Crystal; Space group; System; Method; Remark; Result; experiment
ThSi2-type BaGe2; -; -; PBE+D3; -; enthalpy of formation -0.56 eV atom⁻¹; -
tetragonal SnFeRh2; No. 139; -; r²SCAN; -; cohesive energy E_coh 5.06 eV atom⁻¹; -
triclinic NbBr5; No. 2; -; GGA-PBE; -; enthalpy of formation -0.90 eV atom⁻¹; NbBr5 (phase not stated): formation enthalpy = -135.2 kcal/mol
tetragonal Pt2Si; No. 139; -; DFT-LDA; -; V/N 15.0 Å³ per atom; volume = 15.49 Å³/atom (diffraction)
rock-salt PbTe; No. 225; -; rVV10; -; "C33 109 GPa; C44 13.5 GPa; C66 13.5 GPa"; C44 = 13 GPa (rock salt, 300 K)
fluorite-type SrCl2; -; -; r2SCAN+D4; -; "C33 75.9 GPa; C44 10.1 GPa; C66 10.1 GPa"; C44 = 9.72 GPa (195 K, ultrasonic pulse echo)
chalcopyrite FeCuS2; -; -; HSEsol; in its own antiferromagnetic order; total magnetic moment per atom 0.00 μ_B/atom; -
tetragonal LaC2; No. 139; -; PBE+D3; -; enthalpy of formation -0.16 eV atom⁻¹; formation enthalpy = -17 kcal/mol (298 K)
blue bronze Mo10K3O30; -; -; vdW-DF-cx; -; total magnetic moment per atom 0.00 μ_B/atom; -
tetragonal Ga3Co; No. 136; -; rVV10; -; "lattice constant a 6.315 angstrom; lattice constant c 6.546 angstrom"; a = 6.26, c = 6.26 Å (diffraction)
rhombohedral CsGeCl3; -; -; HSE; -; computed Eg^dir 3.11 eV; -
rock-salt SrTe; No. 225; -; rev-vdW-DF2; -; enthalpy of formation -1.79 eV atom⁻¹; -
orthorhombic Re3B; No. 63; -; vdW-DF-cx; -; enthalpy of formation -0.21 eV atom⁻¹; -
η-TiNi3; P63/mmc; -; MS2; -; "lattice constant a 5.043 angstrom; lattice constant c 8.219 angstrom"; a = 5.109, c = 8.299 Å (η (hexagonal))
orthorhombic FeKO2; No. 61; -; vdW-DF2; -; V/N 16.4 Å³ per atom; volume = 15.55 Å³/atom (diffraction)
D022 Al3Ti; -; -; PET-OMat (a learned potential that was trained on PBE), at its own relaxed structure and not DFT's; -; enthalpy of formation -0.40 eV atom⁻¹; formation enthalpy = -147.7 kJ/mol (298 K, direct reaction calorimetry)
double perovskite WCaSr2O6; No. 14; -; revPBE+D3; -; computed Eg^dir 3.27 eV; band gap = 3.51 eV (double perovskite, powder, optical gap quoted from earlier work)
ZnCr2O4; Fd-3m; -; rev-vdW-DF2; -; spin magnetic moment μS on the chromium atom 2.33 μB; -
zinc-blende HgSe; F-43m; -; r²SCAN; -; enthalpy of formation -0.25 eV atom⁻¹; formation enthalpy = -46 kJ/mol (298 K, thermochemical tables)
wurtzite AlN; -; structure from r2SCAN relaxation; G0W0@PBE; -; computed band gap 6.02 eV; band gap = 6.2 eV (wurtzite, 298 K)
monoclinic W10O29; No. 10; -; optB88-vdW; -; V/N 14.1 Å³ per atom; volume = 13.67 Å³/atom (diffraction)
wakefieldite (VYO4); -; -; r2SCAN, harmonic; -; highest Γ-point phonon frequency including LO-TO splitting 968 cm⁻¹; -
Co2FeSi; Fm-3m; -; r2SCAN+D3; -; lattice constant a 5.576 angstrom; a = 5.645 Å (powder XRD)
MnP-type PtSi; -; -; r²SCAN; -; enthalpy of formation -0.69 eV atom⁻¹; formation enthalpy = -120 kJ/mol, or -0.62 eV/atom (298.15 K)